Simulation summary

PBEsol predicts that scheelite-type BaMoO4 (I4_1/a) (at p = 12 GPa) has a volume of 14 Å³ per atom. Measurements on BaMoO4 (I41/a) at ambient pressure find a volume of 16.67 Å³/atom (298 K, diffraction).